{"compound": "LiMgPO4", "space_group": "Pnma", "method": "HSE", "static dielectric constant ε0": 7.6, "observed": "static permittivity = 6.4 (ceramic, sintered at 950 °C)"}
{"compound": "chalcostibite CuSbS2", "space_group": "Pnma", "method": "r²SCANh", "static dielectric constant ε0": 18.5, "observed": "static permittivity = 100 (295 K, at 10 GHz, along chain axis)"}
{"compound": "rocksalt CaSe", "method": "B3LYP", "static dielectric constant ε0": 12.0, "observed": "static permittivity = 7.8"}
{"compound": "BaSi2O5", "space_group": "Pnma", "method": "r²SCAN", "static dielectric constant ε0": 7.7, "observed": "static permittivity = 6.7 (polycrystal, 92% dense, Hakki-Coleman resonator)"}
{"compound": "LiGaO2", "space_group": "Pna21", "method": "HSE", "static dielectric constant ε0": 6.7, "observed": "static permittivity = 8.5 (for longitudinal-wave transducer element)"}
{"compound": "orthoferrite FeO3Tm", "method": "PBE+D3", "static dielectric constant ε0": 50.8}
{"compound": "Ba2CoO6W", "space_group": "No. 225", "method": "r²SCAN+D3, with HSE06's ε∞", "static dielectric constant ε0": 21.7, "observed": "Ba(Co0.5W0.5)O3 (alloy, Fm-3m): static permittivity = 19 (ceramic, microwave frequency)"}
{"compound": "alpha-SnS", "space_group": "Pnma", "method": "B3LYP", "static dielectric constant ε0": 12.6, "observed": "static permittivity = 32 (orthorhombic, distorted NaCl)"}
{"compound": "KTP-type AsKO5Ti", "method": "GGA-PBEsol", "static dielectric constant ε0": 20.7, "observed": "static permittivity = 18"}
{"compound": "c-BN", "method": "revPBE", "static dielectric constant ε0": 7.0, "observed": "static permittivity = 7.1 (cubic, 300 K, IR reflectivity)"}
{"compound": "alpha-LiO4PZn", "method": "DFT-LDA", "static dielectric constant ε0": 5.8}
{"compound": "trirutile-type NiO6Ta2", "method": "BLYP", "static dielectric constant ε0": 36.1, "observed": "static permittivity = 25 (ceramic, microwave frequency)"}
{"compound": "zincblende GaP", "space_group": "No. 216", "method": "r²SCAN", "static dielectric constant ε0": 11.2, "observed": "static permittivity = 11 (298 K)"}
{"compound": "Fe5O12Y3", "space_group": "No. 230", "method": "GGA-PBEsol", "static dielectric constant ε0": 27.4, "observed": "static permittivity = 15.4 (garnet, 298 K, at 10 GHz, commercial ceramic, slight porosity)"}
{"compound": "perovskite KO3Ta", "method": "DFT-LDA", "static dielectric constant ε0": 195.0, "observed": "static permittivity = 243 (perovskite, 295 K)"}
{"compound": "tetragonal O4SrW", "method": "r²SCAN+D4", "static dielectric constant ε0": 8.7, "observed": "static permittivity = 8.1 (scheelite, ceramic, at microwave frequency)"}
{"compound": "langasite-type Ga3O14Si2Sr3Ta", "method": "r²SCAN+D4", "static dielectric constant ε0": 13.7, "observed": "static permittivity = 13.1 (Ca3Ga2Ge4O14 type, single crystal, in the basal plane)"}
{"compound": "BaGd2O5Zn", "space_group": "No. 62", "method": "r²SCAN, with HSE06's ε∞", "static dielectric constant ε0": 21.3, "observed": "static permittivity = 17.2 (ceramic, at 9.8 GHz)"}
{"compound": "NaO5V2", "space_group": "No. 59", "method": "r²SCAN+rVV10, with PBEsol+U's ε∞", "static dielectric constant ε0": 13.4, "observed": "static permittivity = 15.8 (single crystal, along b, 300 K, oscillator fit to infrared reflectivity)"}
{"compound": "BaCuNd2O5", "space_group": "No. 127", "method": "GGA-PBEsol", "static dielectric constant ε0": 22.8, "observed": "static permittivity = 22.1 (ceramic, microwave frequency)"}
{"compound": "BiO4Ta", "space_group": "No. 52", "method": "RPBE", "static dielectric constant ε0": 48.2, "observed": "BiO4Ta (phase not stated): static permittivity = 43.5 (ceramic, microwave frequency)"}
{"compound": "alpha-MoO4Zn", "method": "GGA-PBE", "static dielectric constant ε0": 9.2, "observed": "static permittivity = 8.67 (ceramic, microwave frequency)"}
{"compound": "BaHo2O5Zn", "space_group": "No. 62", "method": "B3LYP", "static dielectric constant ε0": 21.2, "observed": "static permittivity = 17.2 (ceramic, at 9.8 GHz)"}
{"compound": "BrNaO3", "space_group": "No. 198", "method": "r²SCAN0", "static dielectric constant ε0": 5.5, "observed": "static permittivity = 5.7 (298 K, at 1 kHz, constant stress)"}
{"compound": "B4Li2O7", "space_group": "No. 110", "method": "r²SCAN0", "static dielectric constant ε0": 5.9, "observed": "static permittivity = 9.5 (single crystal, (110)-cut <001>-propagation SAW substrate)"}
{"compound": "rhombohedral AlNdO3", "method": "HSEsol", "static dielectric constant ε0": 22.2, "observed": "static permittivity = 22.5"}
{"compound": "CdCl2-type Cl2Co", "method": "r²SCAN+D3, with HSE06's ε∞", "remark": "D3 may have made this false", "static dielectric constant ε0": 5.4}
{"compound": "Cs2W3O9(TeO3)", "space_group": "P63", "method": "r²SCANh", "static dielectric constant ε0": 20.3}
{"compound": "2H-AlN", "method": "r²SCAN0", "static dielectric constant ε0": 7.8, "observed": "static permittivity = 9"}
{"compound": "spinel CdIn2S4", "method": "PBE+D3", "static dielectric constant ε0": 13.3, "observed": "static permittivity = 17"}
{"compound": "BaGa2Ge2O8", "space_group": "No. 14", "method": "GGA-PBE", "static dielectric constant ε0": 8.1, "observed": "static permittivity = 7 (P21/a, ceramic, at ~13 GHz, 98% dense)"}
{"compound": "double perovskite Ba2O6WZn", "method": "PBE+U", "static dielectric constant ε0": 42.2, "observed": "static permittivity = 29.1 (ceramic, at 6.8 GHz, sintered at 1330 C)"}